Simulation summary

According to r²SCAN, a neutral Au vacancy in La2AuZnSi2 (P-6m2) (24-atom cell) has an average outward breathing displacement of the defect's nearest neighbours of 0.038 Å and a largest displacement of a host atom of 0.044 Å.

According to PBEsol, a neutral native In interstitial in InGa3AlSb5 (Cm) (30 atoms per supercell) has a largest displacement of a host atom of 2.592 Å.

According to r2SCAN+D3(BJ), Pb incorporated on the Ag sublattice in CaAgSeCl (R-3m) (substituted fraction x = 1/8) has an a-axis lattice constant of 4.238 Å, a lattice parameter c of 38.21 Å, a ⟨d_NN⟩ (dopant site, 7-fold coordination) of 2.998 Å and a change in cell volume per atom of 2.504 %.

According to rVV10, a nanosheet of Bi5SbSe3Te6 (Cm) (1L) has a calculated band gap of 0.71 eV.

At the r²SCAN level, the (100) surface of ordered In0.5Al0.5Se (P-1) (film 14.8 angstroms in thickness) shows a calculated direct gap E_g,dir of 1.560 eV.

At the HISS level, Pt incorporated on the Ti sublattice in Ti2Ag (I4/mmm) (substituted fraction x = 1/18) shows a density of states within about 0.4 eV of the Fermi energy of 0.475 states/eV per atom.

According to HSE06, Ge2SbTe4 (P-1) has a density of states within about 0.4 eV of the Fermi energy of 0.322 states/eV per atom.

At the r²SCAN level, the (001) surface of EuI2 (Pnma) (film 8.2 angstroms in thickness) shows an electron affinity of 3.11 eV.

According to DSH+SOC, S substituting for Se (next to 4 Zn) in CdZn2Se2Te (Cm) (1 in 12) has a calculated largest spacing between adjacent energy levels near the Fermi level of 2.101 eV and a calculated highest occupied to lowest unoccupied eigenvalue gap of 2.101 eV.

When bulk V2O3 (C2/c) is measured, the band gap is 0.6 eV (at an unstated temperature). According to HSE06, the (100) surface of V2O3 (C2/m) (film 14.9 angstroms in thickness) has a calculated band gap of 0.00 eV.

According to HSE06, IrIn2 (Fm-3m) (remark: doubtful: it includes the strain energy of another functional's geometry) has a formation energy of -0.27 eV atom⁻¹.

According to SevenNet-0 (machine-learned potential), Cu3TaNbO8 (P1) (remark: not the ground state) has a θ_D from elastic constants of 344.4 K.

According to optPBE-vdW, TiCuSn4 (P4/mcc) (remark: doubtful: it includes the strain energy of another functional's geometry) has a formation energy of 0.00 eV atom⁻¹.

At the MS1 level, HfNb2Mo3N6 (P312) shows a density of states within about 0.4 eV of the Fermi energy of 0.367 states/eV per atom.

At the MACE-MPA-0 (machine-learned potential) level, S substituting for Se (site 2 of 3) in Ba2GeSe4 (P21/m) (1 in 16) shows a substitutional energy of -0.05 eV.

At the rVV10 level, TaMo3S6Te2 (Cm) shows a density of states within about 0.4 eV of the Fermi energy of 0.317 states/eV per atom.